Simulation summary

Within MACE-MPA-0 (machine-learned potential), CoRh2In (Fm-3m) (remark: without LO-TO splitting) is found to have a top zone-centre optical mode of 197 1/cm.
Within HSE06, CaNi2Si (Pmmn) (remark: without LO-TO splitting) is found to have a top zone-centre optical mode of 396 1/cm.
Within PBEsol, Si5C3 (R3m) (remark: without LO-TO splitting) is found to have a top zone-centre optical mode of 857 1/cm.
Within PBEsol, Ca3Al (Pm-3m) (remark: without LO-TO splitting) is found to have a top zone-centre optical mode of 219 1/cm.
PbSn3S4 (Cmmm) was studied in PBEsol (remark: without LO-TO splitting), where its top zone-centre optical mode equals 235 1/cm.
When BaSnO3 (cubic perovskite, Pm-3m) is measured, the highest zone-centre phonon is 723 cm⁻¹ (single crystal, LO3 mode, flux-grown, far-IR spectroscopy). Within r²SCAN, barium stannate (Cmcm) (remark: without LO-TO splitting) is found to have a top zone-centre optical mode of 789 1/cm.
Within r²SCAN, Cs4H4TeSSe2 (Cm) (remark: without LO-TO splitting) is found to have a top zone-centre optical mode of 2652 1/cm.
YGaSe3 (R3m) was studied in rev-vdW-DF2 (remark: without LO-TO splitting), where its top zone-centre optical mode equals 277 1/cm.
Within rVV10, HfSnPtSe6 (R3) (biaxially strained by -2.4% in the (0001) plane) (remark: without LO-TO splitting) is found to have a top zone-centre optical mode of 218 1/cm.
Nb2Ta (C2/m) (uniaxially strained by +1.5% along [100]) was studied in MACE-MPA-0 (machine-learned potential) (remark: without LO-TO splitting), where its top zone-centre optical mode equals 181 1/cm.
CoTe5 (P2/m) was studied in LDA (remark: without LO-TO splitting), where its top zone-centre optical mode equals 238 1/cm.
SrPd2Al3 (P6/mmm) (same cell size and shape as SrCu2Al3) was studied in PBEsol (remark: without LO-TO splitting), where its top zone-centre optical mode equals 417 1/cm.
Within HISS, Zn4TaNbN6 (C2) (remark: without LO-TO splitting) is found to have a top zone-centre optical mode of 831 1/cm.
Within PBEsol, cristobalite-type boron arsenate (+2.4% (110) biaxial strain, out-of-plane dimension fixed) (remark: without LO-TO splitting) is found to have a top zone-centre optical mode of 940 1/cm.
Ca4TeSI2 (P2/m) was studied in r²SCAN (remark: without LO-TO splitting), where its top zone-centre optical mode equals 263 1/cm.
Pb5SnTe6 (C2/m) was studied in HSE06 (remark: without LO-TO splitting), where its top zone-centre optical mode equals 107 1/cm.
Within PBEsol, MgZrN2 (R-3m) (at 10 GPa) (remark: without LO-TO splitting) is found to have a top zone-centre optical mode of 659 1/cm.
Within r²SCAN, In2GaAl3P6 (P3m1) (remark: without LO-TO splitting) is found to have a top zone-centre optical mode of 461 1/cm.
Within r²SCAN, YCd2SbO6 (R3) ([0001]–[11-20] shear strain: +1.5%) (remark: without LO-TO splitting) is found to have a top zone-centre optical mode of 711 1/cm.
Within HSE06, La3AuGa2 (P4/mmm) (biaxially strained by -1.5% in the (001) plane) (remark: without LO-TO splitting) is found to have a top zone-centre optical mode of 133 1/cm.
LaCu2Sn3 (P6/mmm) was studied in r²SCAN (remark: without LO-TO splitting), where its top zone-centre optical mode equals 191 1/cm.
Within vdW-DF2, In3Al2AsSb4 (R3m) (remark: without LO-TO splitting) is found to have a top zone-centre optical mode of 310 1/cm.
B4NP2As (Cm) was studied in PBEsol (remark: without LO-TO splitting), where its top zone-centre optical mode equals 915 1/cm.
Measurements on Cu2ZnSnS4 (I-4) find a highest zone-centre phonon of 352 cm⁻¹ (single crystal, polarised Raman scattering). CZTS (I-4) was studied in r²SCAN (remark: without LO-TO splitting), where its top zone-centre optical mode equals 344 1/cm.